We ran DFT-r2SCAN on C32 Li1 Si31 V64 (P-6m2, hexagonal) and found that its atomic volume is 11 Å³ per atom.
When Mn2 Na3 O6 Sb1 (C2/m, monoclinic) is calculated with DFT-r2SCAN, the atomic volume is 12 Å³ per atom. Experiment gives Mn2 Na3 O6 Sb1 (C2/m) a volume of 11.72 Å³/atom (298 K, diffraction).
When Ba12 Cu1 Pd5 (C2/m, monoclinic) is calculated with r2SCAN+rVV10, the atomic volume is 45 Å³ per atom.
When Mg1 Te4 Y2 (Imma, orthorhombic) is calculated with r2SCAN+rVV10, the atomic volume is 32 Å³ per atom.
When double perovskite Ba2NiOsO6 is calculated with DFT-r2SCAN, the atomic volume is 13 Å³ per atom. Experiment gives Ba2NiOsO6 (P-3m1) a volume of 13.36 Å³/atom (diffraction).
When Mn1 P1 Zr1 (Pnma, orthorhombic) is calculated with DFT-r2SCAN, the atomic volume is 15 Å³ per atom.
We ran rev-vdW-DF2 on Cl2 H1 Sc1 (P63/mmc, hexagonal) and found that its atomic volume is 17 Å³ per atom.
When Ca2Bi2Te5 (P-3m1) is calculated with rev-vdW-DF2, the atomic volume is 34 Å³ per atom.
When As1 Bi2 S2 (P-1, triclinic) is calculated with rev-vdW-DF2, the atomic volume is 28 Å³ per atom.
We ran r2SCANh on Cu1 Ga12 In8 La11 O48 (P1, triclinic) and found that its atomic volume is 14 Å³ per atom.
When ScSbS3 (Pnma) is calculated with r2SCAN+D4, the atomic volume is 23 Å³ per atom.
We ran PBE0 on Ca7BiZr8(BO3)16 (P-1) and found that its atomic volume is 12 Å³ per atom.
When Co5 Ga2 Mn1 (I4/mmm, tetragonal) is calculated with DFT-r2SCAN, the atomic volume is 12 Å³ per atom.
We ran DFT-r2SCAN on O4 Sb1 Ta1 (P-1, triclinic) and found that its atomic volume is 14 Å³ per atom. In the lab, O4 Sb1 Ta1 (Pnna) shows a volume of 13.37 Å³/atom (diffraction).
When La1 N48 Sc15 W16 (R3, rhombohedral) is calculated with r2SCANh, the atomic volume is 12 Å³ per atom.
We ran r2SCAN+rVV10 on Mg24 Mn1 Te32 Zn7 (P-43m, cubic) and found that its atomic volume is 32 Å³ per atom.